{"compound": "Sc6CN2", "space_group": "C2/m", "method": "HSEsol", "density of states N(E) averaged over approximately E_F ± 0.2 eV [states/eV per atom]": 0.445}
{"compound": "tetragonal ZrPtIn₅", "space_group": "P4/mmm, no. 123", "system": "Fe replacing Pt (Fe_Pt), substitution level 1/4", "method": "PET-OMat-S (machine-learned potential)", "substitution energy E_sub [eV]": 1.40}
{"compound": "cubic Cu₃N", "space_group": "Pm3̄m, no. 221", "system": "Co replacing Cu (Co_Cu), substitution level 1/24", "method": "WC", "calculated HOMO-LUMO gap [eV]": 0.054}
{"compound": "tetragonal Ni₂Si", "space_group": "P4/nmm, no. 129", "method": "PBEsol", "density of states N(E) averaged over approximately E_F ± 0.2 eV [states/eV per atom]": 0.234}
{"compound": "Ti3Mo2Al2C3", "space_group": "R3m", "method": "PBEsol", "density of states N(E) averaged over approximately E_F ± 0.4 eV [states/eV per atom]": 0.442}
{"compound": "NbSn2S6", "system": "sheet", "method": "PBEsol", "electron work function [eV]": 6.09}
{"compound": "orthorhombic PtSi", "space_group": "Pnma", "method": "r2SCAN", "cell parameter a [angstrom]": 5.614, "length of lattice vector b [angstrom]": 3.612, "unit-cell edge length c [angstrom]": 5.948, "expt.": "a = 5.577, b = 3.587, c = 5.916 Å (diffraction, on the paper's own axes)"}
{"compound": "Ca4BiTe2I", "space_group": "I4/mmm", "system": "Sn substituting for Bi, 1 in 4", "method": "PBEsol", "remark": "doubtful", "substitution energy E_sub [eV]": 1.51}
{"compound": "trigonal CaPdIn", "space_group": "P31m, no. 157", "system": "Li replacing Pd (Li_Pd) (next to 3 Ca and 6 In), substitution level 1/9", "method": "PBEsol", "density of states N(E) averaged over approximately E_F ± 0.4 eV [states/eV per atom]": 0.498}
{"compound": "BaMn2Ge2", "space_group": "I4/mmm", "method": "HISS", "density of states N(E) averaged over approximately E_F ± 0.2 eV [states/eV per atom]": 0.241, "spin polarisation near the Fermi level [%]": 77.54, "highest spin magnetic moment among all atomic sites [μB]": 4.071, "expt.": "ordered moment 3.6 μB (for Mn, 2 K, neutron diffraction)"}
{"compound": "orthorhombic Ti₄BN₂", "space_group": "Cmcm, no. 63", "system": "neutral B-site vacancy (V_B), pure-element reservoirs, 42-atom supercell", "method": "HSE06", "remark": "doubtful: it includes the strain energy of another functional's geometry", "formation enthalpy [eV]": 2.12}
{"compound": "rutile IrO₂", "system": "C replacing O (C_O), C doping level: 12.5%", "method": "HSE06", "density of states N(E) averaged over approximately E_F ± 0.4 eV [states/eV per atom]": 0.262}